First-principles data

- ordered W0.5Mo0.5Al5 [P312, trigonal]: SevenNet-l3i5 (machine-learned potential) mean atomic volume 15.5 Å3/atom
- BaTiO3 [Amm2]: MS2 mean atomic volume 12.8 Å3/atom; vs experiment: volume = 12.87 Å³/atom (diffraction)
- antiperovskite La3AlC, (001) biaxial strain, ε∥ = +3%, ε⊥ = 0: PBE theoretical E_gap 0.00 eV
- La3NbO7 [Cmcm, orthorhombic]: HSE06@PBE theoretical direct band gap 4.842 eV
- fluorite cadmium fluoride [Fm-3m, cubic], under 3 GPa pressure: HSE06@PBE theoretical E_gap 5.17 eV; vs experiment: CdF2 (Fm-3m) at ambient pressure: band gap = 8.0 eV (approximate)
- germanium monosulfide, nanosheet, uniaxial ε = -1.5% along the shortest lattice translation: HSE06@PBE E_vac − E_VBM 5.60 eV
- AgBGe [P63/mmc, hexagonal]: PBEsol crystal density 7.188 g/cc, average nearest-neighbour interatomic distance 2.319 Å, lattice parameter a 3.519 Å, c-axis lattice parameter 8.240 Å, ⟨dNN⟩ (Ge site, 3-fold coordination) 2.032 Å
- cesium fluorosilicate [Fm-3m, cubic], +2% uniaxial strain parallel to [111]: PBEsol minimum optical phonon frequency ω_min at the Γ point (imaginary modes negative) 57.79 1/cm, orientationally averaged electronic relative permittivity εr,∞ 2.047, polarization-averaged long-wavelength refractive index 1.431, birefringence (ne − no) 0.000; vs experiment: unstrained Cs2SiF6 (cubic, Fm-3m): refractive index = 1.391 (at 589 nm)